With BLYP, we obtain for Mo1 Ti1 in C2/m (under uniaxial strain of +0.75% in the [001] direction) a density of states within about 0.2 eV of the Fermi level of 1.335 states/eV per atom.
Calculations on Ga1 In2 O6 Sc1 in R3 ((0001) in-plane biaxial strain of -2.4%) with SevenNet-l3i5 (machine-learned potential) yield an energy relative to the unstrained cell of 14.38 meV/atom and a mean in-plane stress, positive in tension of -8.031 GPa.
Measurements on unstrained SrTiO3 (cubic perovskite, Pm-3m) find a highest zone-centre phonon of 546 cm⁻¹ (earlier experimental reports). Calculations on antiferrodistortive SrTiO$_3$ (-3% biaxial strain parallel to (001), zero out-of-plane strain) with LDA (remark: without LO-TO splitting) yield a top optical phonon of 920 cm-1.
With SevenNet-0 (machine-learned potential), we obtain for TiSiC2 in P3m1 (remark: without LO-TO splitting) a top optical phonon of 807 cm-1.